First-principles data

Task: estimate the HISS result for chalcopyrite CuAlS2 (I-42d) (+2% uniaxial strain along [001]).
Answer: calculated band gap 3.7 eV
When unstrained CuAlS2 (chalcopyrite, I-42d) is measured, the band gap is 3.5 eV.

Q: What does B1WC give for Cd5Mg2Se2Te5 (R3m, rhombohedral)?
A: The calculated smallest direct gap is 1.288 eV.

Task: estimate the HSE06+D3(BJ) result for Ga4Se3S (Cm, monoclinic).
Answer: lowest optical phonon at the zone centre (negative if imaginary) 62.17 cm⁻¹

Task: estimate the r2SCAN result for Ba2Cu (Amm2).
Answer: density 4.324 g/cm³, mean distance to the nearest neighbour 3.348 Å, lattice constant a 5.031 Å, lattice constant b 4.240 Å, lattice constant c 12.18 Å and mean distance from the Cu site to its 7 nearest neighbours 3.359 Å

Q: What does PBEsol give for CdLi2SiTe4 (I-42m, tetragonal) (remark: doubtful)?
A: The hole mass (harmonic mean over directions) is 0.372 m_e.

Q: What does HSE06 give for the barium titanium zirconium oxide Ba3TiZr2O9 (P-3m1, trigonal)?
A: The formation energy is -3.4 eV per atom.

Q: What does MS1 give for RuIr5 (Cmmm) (+3% biaxial strain in the (001) plane)?
A: The density of states within about 0.2 eV of the Fermi level is 0.899 states/eV per atom.

Task: estimate the r2SCAN result for the potassium gold sulfide K3AuS2 (R-3c, rhombohedral) (remark: doubtful).
Answer: hole mass (harmonic mean over directions) 3.157 m_e

Task: estimate the HSE06 result for NaAlAsH (P63mc) (remark: without LO-TO splitting).
Answer: highest zone-center phonon 1668 cm⁻¹

Task: estimate the r2SCAN result for B2NP (P-4m2, tetragonal) (under uniaxial strain of -1% in the [001] direction).
Answer: volume 9 Å³ per atom

Task: estimate the HSE06 result for Ti6In2N (P-3m1).
Answer: volume 16 Å³ per atom

Task: estimate the HSE06 result for InAlBP3 (P3m1).
Answer: electron effective mass 0.23 electron masses

Q: What does PBEsol give for ZrTiC2 (P-3m1)?
A: The volume is 11 Å³ per atom.

Q: What does r2SCAN give for the hafnium tin bismuth antimonide Hf4Sn2Bi3Sb3 (Fmm2, orthorhombic)?
A: The volume is 25 Å³ per atom.

Q: What does rVV10 give for 2H-molybdenum(IV) telluride (under uniaxial strain of +2% in the [0001] direction)?
A: The volume is 27 Å³ per atom.
Experimentally, unstrained MoTe2 (P63/mmc) has a volume of 24.96 Å³/atom (diffraction).

Q: What does HSEsol+SOC give for the Pt-In compound Pt3In (I4/mmm, tetragonal)?
A: The calculated band gap is 0.0 eV.
Experimentally, Pt3In (Cu3Au type, Pm-3m) has a band gap of 0 eV (a metal, no gap).

Q: What does optB88-vdW give for SrCu2O3 (Pmmn) (-1.5% uniaxial strain along [001])?
A: The calculated band gap is 0.0 eV.

Task: estimate the HSE06 result for LaAgBi2 (P4/nmm).
Answer: elastic constant C33 61.23 GPa, elastic constant C44 31.65 GPa, Poisson's ratio (Hill average) 0.299, longitudinal speed of sound in a polycrystal 3.104 km/s, transverse speed of sound in a polycrystal 1.661 km/s and elastic Debye temperature 181.3 K

Q: What does r2SCAN give for In2AgCuSe2Te2 (P1, triclinic) (remark: without LO-TO splitting)?
A: The highest zone-center phonon is 199 cm⁻¹.

Q: What does PBEsol give for Hg2Cd4STe5 (P3m1, trigonal)?
A: The formation energy is -0.3 eV per atom.

Task: estimate the r2SCAN result for Ba2Lu2O5 (P4/mmm).
Answer: calculated band gap 2.4 eV

Q: What does r2SCAN give for Ti4C2AsSe (P-6m2, hexagonal)?
A: The lattice constant a is 3.239 Å, the lattice constant c is 11.75 Å, the density is 5.747 g/cm³ and the mean distance to the nearest neighbour is 2.284 Å.

Task: estimate the PBEsol result for the Ir-Rh-Cu compound Ir2RhCu (P4mm, tetragonal).
Answer: resistivity times mean free path, ρλ (mean over directions) 6.887 10⁻¹⁶ Ω m², resistivity times mean free path, ρλ (in the basal plane) 6.147 10⁻¹⁶ Ω m², resistivity times mean free path, ρλ (along c) 9.072 10⁻¹⁶ Ω m², Poisson's ratio (Hill average) 0.268, longitudinal speed of sound in a polycrystal 5.391 km/s and transverse speed of sound in a polycrystal 3.035 km/s

Task: estimate the HSE06 result for chalcopyrite CdGeP2 (I-42d) (-3% biaxial strain in the (110) plane).
Answer: volume 22 Å³ per atom
When unstrained CdGeP2 (I-42d) is measured, the volume is 22.15 Å³/atom (diffraction).